First-principles data

1. monoclinic Cl4 Ti1 (No. 14): PET-MAD (a learned potential that was trained on r2SCAN), at its own relaxed structure and not DFT's formation enthalpy -1.84 eV atom⁻¹
2. chalcopyrite AgGaSe$_2$ (No. 122): DFT (PBEsol) volume 24.3 Å^3/atom [measured: volume 24.26 Å³/atom (diffraction)]
3. monazite-type LaVO$_4$: DFT (PBE) formation enthalpy -3.03 eV atom⁻¹
4. orthorhombic Br1 O1 Ti1 (No. 59): rev-vdW-DF2 lattice parameter a 3.363 angstrom, b-axis lattice constant 4.020 angstrom, unit-cell parameter c 7.965 angstrom [measured: a = 3.487, b = 3.787, c = 8.529 Å (diffraction, on the paper's own axes)]